| formula | space group | case | method | remark | result | experiment |
|---|---|---|---|---|---|---|
| BiSb5Te9 | Cm | ultrathin sheet, 2 layers | HSEsol | - | CBM depth below vacuum 4.4 eV | - |
| SrZnO2 | Pnma | - | DFT (PBEsol) | - | volume 14 Å³ per atom | volume = 13.90 Å³/atom (diffraction) |
| ordered Sc0.4In0.4Al0.2N | R3m | - | PET-OMat-S (machine-learned potential) | - | volume 12 Å³ per atom | - |
| CoNi2Al3(010) slab | Cmmm | 12.3 Å film | DFT (PBE) | - | calculated VBM–CBM gap 0.0 eV | - |
| InBP2 | P3m1 | - | MS2 | doubtful: the average over energy may be far from the value at the Fermi level itself, and can even change the other way | density of states within about 0.4 eV of the Fermi energy 0.064 states/eV per atom | - |
| WVC2 | Pmm2 | - | DFT (PBEsol) | doubtful | density of states within about 0.4 eV of the Fermi energy 0.619 states/eV per atom | - |
| CSi3 | R3m | - | DFT (PBEsol) | - | volume 14 Å³ per atom | - |
| ScInGe2O7 | C2 | - | DFT (PBE) | - | formation energy -2.1 eV atom⁻¹ | - |
| ordered Ge0.5Si0.5O2(001) slab | P21/c | 4.7 Å film | PBE+D3 | - | calculated lowest direct bandgap 4.011 eV | - |
| InGa4Al2Sb7 | P1 | point defect Mg_{Al} (site 2 of 2), 1 in 4 | DFT (PBE) | - | calculated highest occupied to lowest unoccupied eigenvalue gap 0.000 eV | - |
| galaxite (MnAl2O4) | - | - | RPBE | - | largest local magnetic moment (spin contribution) 4.496 Bohr magnetons | ordered moment = 3.3 μB (spinel, for Mn, neutron diffraction) |
| Zn3SSe2 | P63mc | - | Stillinger-Weber (force field) | - | volume 22 Å³ per atom | - |
| TiSnSe4 | - | ultrathin sheet | RPBE | - | vacuum work function 5.6 eV | - |
| chalcopyrite AgGaSe2 | I-42d | Pb substituting for Ag, 1 in 8 | DFT (LDA) | doubtful: it includes the strain energy of another functional's geometry | ΔE_sub 0.9 eV | - |
| ordered Hf0.5Ti0.5Si2(010) slab | Amm2 | 3.6 Å film | DFT (PBEsol) | - | density of states within about 0.2 eV of the Fermi energy 0.975 states/eV per atom | - |
| HfTaN2(11-20) slab | P-6m2 | 7.6 Å film | DFT (PBE) | - | vacuum work function 4.1 eV | - |